{"compound": "MnPt2Co3", "space_group": "C2/m", "method": "r2SCAN meta-GGA", "largest atomic spin magnetic moment [μB]": 3.807}
{"compound": "SnSiCo6Ge4", "space_group": "P6/mmm", "method": "DFT (PBEsol)", "remark": "doubtful", "average DOS within approximately ±0.4 eV of the Fermi level [states/eV per atom]": 0.565}
{"compound": "Ge8SiC7", "space_group": "P3m1", "system": "+1.6% biaxial strain in the (0001) plane", "method": "DFT-LDA", "average DOS within approximately ±0.4 eV of the Fermi level [states/eV per atom]": 0.239}
{"compound": "delafossite CuAlO2", "space_group": "R-3m", "system": "-1% uniaxial strain along [0001]", "experimental value": "unstrained CuAlO2 (delafossite 3R, R-3m): hole mass 0.6 m_e (single crystal, in the basal plane, 300 K, ARPES)", "method": "LAK", "remark": "doubtful", "mh* (harmonic average over directions) [m0]": 3.126}